According to DFT (PBEsol), GaIn₂BSb₄ in No. 6 has a mean distance between the boron site and the 4 closest atoms of 2.366 Å.
At the DFT (PBE) level, SnSi₄C₃Ge₂ in No. 119 shows a near-Fermi-level density of states (DOS, window half-width ≈ 0.2 eV) of 0.141 states/eV per atom.
At the MACE-MPA-0 (machine-learned potential) level, VTaK₂O₆ in No. 225 shows a VRH shear modulus G of 108.1 GPa, a modulus of elasticity (Hill average) of 268.0 GPa, an elastic constant C11 of 341.3 GPa, an elastic constant C12 of 86.46 GPa, an elastic constant C44 of 96.84 GPa and a Voigt-Reuss-Hill Poisson ratio ν_VRH of 0.239.
According to DFT (PBEsol), MnP-type PtGe in Pnma (remark: doubtful: it includes the strain energy of another functional's geometry) has an E_form of -0.50 eV/atom. When it is measured, the formation enthalpy is -90.79 kJ/mol, or -0.4705 eV/atom (direct synthesis calorimetry).
According to DFT-LDA, ZrMoS4 in P-6m2 has a lowest optical-branch frequency at the BZ center (negative for an imaginary mode) of 26.02 cm^-1.
At the DFT (PBEsol) level, Na2PtH4 in I4/mmm shows a mass density of 4.572 g/cm³, a mean nearest-neighbour (NN) spacing of 1.885 Å, a lattice constant a of 5.182 Å, a lattice constant c of 6.631 Å and a mean distance between the sodium site and the 8 closest atoms of 2.478 Å. When it is measured, a = 5.27, c = 6.8 Å (diffraction).
According to DFT (PBE), BiTlS₂ in No. 166 ((0001) in-plane biaxial strain of +0.75%) has a lowest optical-branch frequency at the BZ center (negative for an imaginary mode) of 38.11 cm^-1.
At the DFT (PBEsol) level, SiZr₂TiO₈ in No. 12 shows an electron effective mass of 0.99 m_0.
At the PBE+U level, Co₆EuGe₆ in No. 63 shows a volume per atom of 13.8 Å³ per atom.
According to SCAN, HgBe5Te6 in Cm has a harmonic average of the effective mass of holes over crystal directions of 0.281 m_0.
At the PBE0@PBE level, Sr3ZrHf2O9 in P4/mmm (-3% biaxial strain in the (001) plane) shows a theoretical lowest direct band-gap energy E_dir of 6.350 eV.
At the DFT (PBE) level, AlGaNAs in No. 156 shows a near-Fermi-level density of states (DOS, window half-width ≈ 0.2 eV) of 0.102 states/eV per atom.
At the DFT (PBE) level, ReWPb₂O₆ in No. 225 shows a theoretical energy band gap of 0.00 eV.
According to DFT (PBE), Nb₄ZrC₂N₃ in No. 166 (at 5 GPa) has a volume per atom of 11.1 Å³ per atom.
At the revPBE level, FePd in No. 166 shows a total magnetic moment per atom of 1.58 μB per atom. In experiments on Fe0.5Pd0.5 (alloy, Fm-3m), the saturation moment per atom is 1.586 μB.
At the r2SCAN meta-GGA level, SnSi₄C₅ in No. 156 ((0001) in-plane biaxial strain of -3.6%) shows a volume per atom of 10.7 Å³ per atom.
According to DFT (PBE), CoGe₃ in No. 136 has a volume per atom of 17.4 Å³ per atom.
At the DFT (PBEsol) level, Nb₅N₆ in No. 193 (uniaxial [112̄0] strain of +1.2%) shows a lattice constant c of 10.28 Å, a mass density of 7.563 g/cm³, a mean nearest-neighbour (NN) spacing of 2.136 Å, a minimum distance from Nb to its nearest neighbors of 2.123 Å, a largest Nb–ligand distance in the first coordination shell of 2.191 Å and an average lateral strain of -0.302 %. In the lab, unstrained Nb5N6 (P63/mcm) shows a = 5.193, c = 10.38 Å (diffraction).
According to DFT (PBEsol), HfTa3 in Cmmm (-1.5% uniaxial strain along [001]) has a volume per atom of 18.4 Å³ per atom.
At the PBE+D3(BJ) level, AlOF in No. 59 shows a VRH shear modulus G of 56.35 GPa, a modulus of elasticity (Hill average) of 133.8 GPa and a Voigt-Reuss-Hill Poisson ratio ν_VRH of 0.187.
At the r2SCAN meta-GGA level, NbTa₂TiN₄ in No. 160 (at 4 GPa) shows a volume per atom of 10.3 Å³ per atom.
According to DFT-LDA, HgSe in No. 63 has a near-Fermi-level density of states (DOS, window half-width ≈ 0.2 eV) of 0.502 states/eV per atom and a Fermi velocity averaged over the Fermi surface of 5.821 10⁵ m/s.
At the DFT (PBE) level, NaCl-type CdSe shows a volume per atom of 23.7 Å³ per atom. Experimentally, CdSe (P63mc) has a volume of 28.05 Å³/atom (diffraction).
According to PET-OMat-S (machine-learned potential), In₂Ni₈Se in No. 123 (remark: without LO-TO splitting) has a maximum zone-center phonon frequency (no LO-TO splitting) of 259 cm^-1.